DFT results

r2SCAN0 gives jalpaite (Ag3CuS2) a calculated E_gap of 1.9 eV. As measured, it has a band gap of 1.05 eV (room-temperature tetragonal, powder, 300 K, diffuse reflectance).

DD-RSH-CAM with spin-orbit coupling predicts that Zn2In2S5 (R3m) (structure relaxed with r2SCAN+rVV10) has a calculated E_gap of 1.2 eV. When it is measured, the band gap is 2.65 eV (IIIa, 77 K, direct, E perpendicular to c, reflection).

rev-vdW-DF2 predicts that Y-124 (Y-124) has a calculated E_gap of 0.0 eV.

HSE06+D3 predicts that double perovskite cesium sodium iron chloride has a calculated E_gap of 3.1 eV. Measurements on Cs2NaFeCl6 (Fm-3m) find a band gap of 2.07 eV.

r2SCAN+D3 gives spinel ZFO (Fd-3m) a calculated E_gap of 1.3 eV. In the lab, it shows a band gap of 1.96 eV.

hybrid DFT (HSE06) gives BaTe4O9 (C2/c) a calculated E_gap of 4.4 eV.

G₀W₀@HSE06 predicts that niobium pentaiodide (P-1) (structure relaxed with r2SCAN+rVV10) has a calculated E_gap of 1.7 eV. Experimentally, NbI5 (phase not stated) has a band gap of 1.0 eV.

B3LYP predicts that double perovskite strontium yttrium niobate has a calculated E_gap of 5.2 eV. As measured, Sr2YNbO6 (P21/c) has a band gap of 3.9 eV (powder, diffuse reflectance).

OFR2 gives wurtz-stannite AgCd2GaS4 a calculated E_gap of 1.2 eV. When it is measured, the optical gap is 2.15 eV (orthorhombic, 300 K).

G₀W₀@r2SCAN gives Ba2B6O9(OH)4 (P2_1) (at the r2SCAN geometry) a calculated E_gap of 8.7 eV.

G₀W₀@HSE06 predicts that Cd4P2I3 (Pbca) (on the r2SCAN+rVV10 structure) has a calculated E_gap of 2.7 eV.

OFR2 predicts that bismuth telluride iodide (P3m1) has a calculated E_gap of 1.4 eV. Experimentally, it has a band gap of 0.38 eV (trigonal layered ambient-pressure phase).